We ran r²SCAN on orthorhombic Bi2W2O9 (Cmc2_1, No. 36) and found that its ΔEf is -1.99 eV per atom.
When Hf3SnN2 (P63/mmc) is calculated with r²SCAN, the cell volume per atom is 14.8 Å³/atom.
We ran r²SCAN on a (001)-oriented surface of tetragonal Sc5CN4 (I4/m, No. 87) and found that its vacuum work function is 4.15 eV.
When Ge2S3 (Pnma) is calculated with r2SCAN+rVV10, the calculated band gap is 0.53 eV.
We ran r²SCAN on cubic MgPt4Sn7 (P-43m, No. 215) and found that its theoretical density is 10.25 g/cm3, its decomposition energy (negative if stable) is 1 meV per atom, its energy of cohesion is 4.47 eV per atom and its density of states at the Fermi level is 0.33 per eV per atom.
We ran r²SCAN on PdHf11O24 (P1) and found that its G is 101 GPa and its Young's modulus (Y) is 263 GPa.
We ran r²SCAN on hexagonal TaW2C3 (P6_3/mmc, No. 194) and found that its total magnetic moment per atom is 0.00 μB per atom.
We ran r2SCAN+U+rVV10 on orthorhombic CuPdSi2O6 (Pmna, No. 53) and found that its largest atomic magnetic moment is 0.74 μB, its saturation magnetization is 0.00 T and its magnetic energy difference ΔE = E_other − EFM (lowest-energy other order) is -1 meV per magnetic atom.
We ran revTPSS on cubic Y4Rh3 (I-43d, No. 220) and found that its ΔEf is -0.60 eV per atom.
We ran r²SCAN on tetragonal Mg3Zr4N7 (I4/mmm, No. 139) and found that its cell volume per atom is 11.4 Å³/atom.
When orthorhombic SrCo2Ga5 (Immm, No. 71) is calculated with r²SCAN, the ΔEf is -0.29 eV per atom.
We ran r2SCAN+rVV10 on orthorhombic H2SiCO (Cmc2_1, No. 36) (remark: no self-trapped carrier was found) and found that its hole self-trapping energy is 0.00 eV.
We ran r²SCAN on the (201) surface of SrBeF4 (Cmcm) and found that its surface formation energy is 0.51 J/m2.
When orthorhombic Sr3Sn5 (Cmcm, No. 63) is calculated with r²SCAN, the total magnetic moment per atom is 0.00 μB per atom.
When orthorhombic La3IrO7 (Cmcm, No. 63) is calculated with r²SCAN, the ΔEf is -2.86 eV per atom.
When cubic Ba4CoTa3O12 (Im-3m, No. 229) is calculated with r²SCAN, the largest atomic magnetic moment is 2.23 μB, the saturation magnetization is 0.00 T and the magnetic energy difference ΔE = E_other − EFM (lowest-energy other order) is -22.8 meV per magnetic atom.
We ran r²SCAN on triclinic TlMg7ScSi7F48 (P1, No. 1) and found that its ΔEf is -3.52 eV per atom.
When triclinic BiSbO4(OH)2 (P1, No. 1) is calculated with HSE, the calculated minimum direct band gap is 2.52 eV.
Experimentally, ZnCr2S4 (Fd-3m) has a bulk modulus of 96 GPa (300 K, synchrotron powder XRD in a diamond anvil cell with helium). When spinel ZnCr2S4 (Fd-3m) is calculated with r²SCAN, the incompressibility is 96 GPa.
When Cd2BeSe3 (Cmc21) (carriers: holes) is calculated with HSE06 with spin-orbit coupling where it matters, at 300 K, the valence-band DOS effective mass md* from HSE06 is 0.67 m₀.
When a nitrogen atom occupying an oxygen lattice site in hexagonal Cu7GaAl6O14 (P6_3/m, No. 176) is calculated with r2SCAN, against HSE06's band edges, the depth ΔE of the deepest defect level from the closer of Ec and Ev is 0.73 eV, the acceptor ionization energy is 0.73 eV, the classical barrier for nonradiative carrier capture is 7.84 eV and the acceptor PL peak energy is 2.43 eV.
We ran r2SCAN+rVV10 on Cs7AsTe2 (P21/m) and found that its total magnetic moment per atom is 0.00 μB per atom.
When monoclinic Tl3ScIn2Se6 (C2/m, No. 12) is calculated with r2SCAN+rVV10, the G is 23 GPa and the Young's modulus (Y) is 60 GPa.
We ran HSEsol on Pt7IrO15F (R3) and found that its theoretical density is 13.08 g/cm3 and its decomposition energy (negative if stable) is 109 meV per atom.